Calculated properties

Calculations on Ta substituting for Ag in chalcopyrite AgAlSe2 (space group I-42d) (1 in 10) with r2SCAN yield an a-axis length of 6.026 Å, a length of lattice vector c of 10.84 Å, a mean dopant–neighbour distance over the 4 closest atoms of 2.618 Å and a ΔV<sub>atom</sub>/V<sub>atom</sub> of -0.045 %.
Calculations on Ga<sub>2</sub>Al<sub>2</sub>Te<sub>3</sub>Se<sub>3</sub> (space group P1) with TASK yield a computed bandgap of 1.32 eV.
With HSE06, we obtain for SrMnTeO<sub>6</sub> (space group P312) a computed largest spacing between adjacent energy levels near the Fermi level of 3.965 eV, a computed E<sub>gap</sub> (HOMO-LUMO) of 3.965 eV and a maximum atom-resolved spin moment of 2.765 Bohr magnetons.
With HSEsol, we obtain for P substituting for Sb (3-fold site) in Sb2AsSe2 (space group C2/m) (1 in 12) a computed largest spacing between adjacent energy levels near the Fermi level of 0.344 eV and a computed E<sub>gap</sub> (HOMO-LUMO) of 0.344 eV.
Calculations on Ga substituting for Si in Rh2Si (space group Pnma) (1 in 8) with r2SCAN yield a substitution energy E<sub>sub</sub> of 0.84 eV.
Calculations on a Se-on-I substitution (Se<sub>I</sub>) in PoSbI (space group C2/m) (1 in every 12 substituted) with PET-MAD-S 1.6+D3(BJ) (machine-learned potential) yield a substitution energy E<sub>sub</sub> of 1.18 eV.
With PBEsol, we obtain for the (111) surface of Ag3ZnIn8 (space group Pm-3m) (7.5 Å film) (remark: doubtful) a density of states within about 0.2 eV of the Fermi energy of 0.372 states/eV per atom.
Calculations on a Ge-on-P substitution (Ge<sub>P</sub>) in Sr<sub>2</sub>CuP<sub>2</sub>O<sub>8</sub> (space group C2/m) (1 in every 4 substituted) with HSE06 (remark: not the ground state) yield a computed E<sub>gap</sub> (HOMO-LUMO) of 1.803 eV, a net magnetic moment of the simulation cell (spin only) of 1 Bohr magnetons and a maximum atom-resolved spin moment of 0.755 Bohr magnetons.
In the lab, AlBr3 (P21/c) shows a volume of 34.16 Å³/atom (293 K, diffraction). Calculations on aluminum bromide (space group C2/m) with PET-OMat-S+D3(BJ) (machine-learned potential) yield an atomic volume of 27.1 Å3/atom.
With HSE06, we obtain for SrAsP<sub>2</sub> (space group P-1) a density of 3.965 g/cc, a nearest-neighbor distance averaged over all atoms of 2.434 Å, an a-axis length of 4.641 Å, a b-axis length of 6.823 Å, a length of lattice vector c of 7.016 Å and a mean nearest-neighbour (NN) distance of strontium for a coordination number of 9 of 3.277 Å.
With r2SCAN, we obtain for a neutral Co monovacancy (V<sub>Co</sub>) in AuCoO<sub>2</sub> (space group P6<sub>3</sub>/mmc) (pure-element reservoirs, 32-atom supercell) an E<sub>f</sub> of 4.45 eV.
Calculations on neutral Al on the Ir site (Al<sub>Ir</sub>) in SrTaIr<sub>2</sub>Al (space group I-4m2) (supercell size: 25 atoms) with LDA yield a density of states within about 0.4 eV of the Fermi energy of 0.728 states/eV per atom.
With PBEsol, we obtain for Ag<sub>3</sub>Au<sub>5</sub>Ga<sub>6</sub> (space group Amm2) an atomic volume of 17.0 Å3/atom.
Calculations on BaCu<sub>2</sub>HfSe<sub>4</sub>(001) surface (space group I222) (8.5-Å-thick slab) with HSE06 yield a computed minimum direct band gap of 3.058 eV.
With r2SCAN, we obtain for a W-on-Ti substitution (W<sub>Ti</sub>) in LiNbO3-type zinc metatitanate (space group R3c) (1 in every 8 substituted) an a-axis length of 5.110 Å, a length of lattice vector c of 13.77 Å, a mean dopant–neighbour distance over the 3 closest atoms of 1.975 Å and a ΔV<sub>atom</sub>/V<sub>atom</sub> of 0.767 %.
With HSE06, we obtain for neutral Al on the Ag site (Al<sub>Ag</sub>) in Ni<sub>3</sub>AgAl<sub>4</sub> (space group P4/mmm) (pure-element reservoirs, 32-atom supercell) (remark: doubtful: it includes the strain energy of another functional's geometry) an E<sub>f</sub> of 0.48 eV.
With HSE06, we obtain for La<sub>2</sub>Ru<sub>2</sub>Ga<sub>2</sub>C(100) surface (space group C2/m) (12.9-Å-thick slab) (remark: doubtful: it includes the strain energy of another functional's geometry) a surface formation energy of 1.72 J m⁻².
Calculations on 2H-vanadium diselenide with r²SCAN+D3(BJ)-ATM yield an atomic volume of 20.6 Å3/atom.
Calculations on a Pb-on-In substitution (Pb<sub>In</sub>) in Mg<sub>9</sub>InSn<sub>2</sub> (space group P4/mmm) (1 in every 4 substituted) with LDA (remark: doubtful: it includes the strain energy of another functional's geometry) yield a substitution energy E<sub>sub</sub> of 0.13 eV.
With r2SCAN, we obtain for a S-on-P substitution (S<sub>P</sub>) (site 5 of 5) in Ba<sub>2</sub>P<sub>7</sub>I (space group P2<sub>1</sub>/m) (1 in every 28 substituted) (remark: doubtful) a computed largest spacing between adjacent energy levels near the Fermi level of 0.779 eV.
Calculations on ZrPdZn<sub>11</sub> (space group P-1) with HSEsol yield a density of states within about 0.4 eV of the Fermi energy of 0.249 states/eV per atom.
With LDA, we obtain for the (100) surface of CdO (space group I4/mcm) (7.6 Å film) an IP of 5.41 eV.
With GAM, we obtain for palmierite-type K<sub>2</sub>PbMo<sub>2</sub>O<sub>8</sub> a formation enthalpy of -1.79 eV atom⁻¹.
With vdW-DF, we obtain for a La-on-Ca substitution (La<sub>Ca</sub>) in Ca<sub>2</sub>Mg<sub>3</sub>Ir (space group P6<sub>3</sub>/mmc) (1 in every 12 substituted) a density of states within about 0.4 eV of the Fermi energy of 0.599 states/eV per atom.